V2O(PO4) (C2/c): calculated and measured properties

Band gap. Calculations give 1.93 eV with PBE0. Experiment gives 0.48 eV (thermal activation of resistivity).